According to r2SCAN, SrCdC<sub>2</sub>N<sub>4</sub> (P2/m, #10) has an average volume per atom of 15.1 Å3/atom.
At the PBEsol level, MgAu<sub>2</sub>SiTe<sub>4</sub> (I-42m, #121) shows an average volume per atom of 30.0 Å3/atom.
According to r2SCAN0, ordered Al<sub>0.75</sub>In<sub>0.25</sub>As (P-43m, #215) (6 GPa) has a calculated bandgap of 2.96 eV.
As measured, CoSi2 (Fm-3m) has a volume of 12.87 Å³/atom (diffraction). According to r2SCAN+SOC, the cobalt silicide CoSi<sub>2</sub> (Cmce, #64) has an average volume per atom of 12.2 Å3/atom.
According to PBEsol, In<sub>2</sub>BP<sub>3</sub> (I-4m2, #119) (uniaxial [001] strain of +1.5%) has an E(ε) − E(0) of 1.517 meV atom⁻¹ and a uniaxial normal stress (compression negative) of 1.681 GPa.
According to r2SCAN, the magnesium cadmium tungsten oxide MgCd<sub>2</sub>WO<sub>6</sub> (R3, #146) has a calculated direct band gap of 3.089 eV.
According to r2SCAN+rVV10, TlF (P4/nmm) (at 0.5 GPa) (remark: without LO-TO splitting) has a highest optical phonon frequency at Γ of 233 cm⁻¹.
According to RS-DDH, Na4SSe (R-3m) has a calculated direct band gap of 3.905 eV.
Experimentally, RuGe (B20 cubic, P213) has a band gap of 0.15 eV (ceramic, electrical resistivity). According to HSE06, the ruthenium germanide RuGe (Pm-3m, #221) has a calculated bandgap of 0.00 eV.
According to PET-MAD-S 1.6 (machine-learned potential), the rubidium silver zirconium fluoride RbAgZrF<sub>6</sub> (P312, #149) has a c<sub>44</sub> of 10.89 GPa, a VRH Poisson's ratio of 0.370, a polycrystalline longitudinal sound velocity of 2.992 km/s, a transverse acoustic velocity v<sub>T</sub> in polycrystalline form of 1.361 km/s and a θ<sub>D</sub> from the mean sound velocity of 167.6 K.
According to r2SCAN-L, the strontium magnesium bromide SrMgBr<sub>2</sub> (R-3m, #166) has a hole eff. mass (directional harmonic avg.) of 0.494 mₑ.
At the PBEsol level, the strontium nickel arsenide SrNi<sub>2</sub>As<sub>2</sub> (P-3m1, #164) shows a ΔH<sub>f</sub> of -0.59 eV atom⁻¹.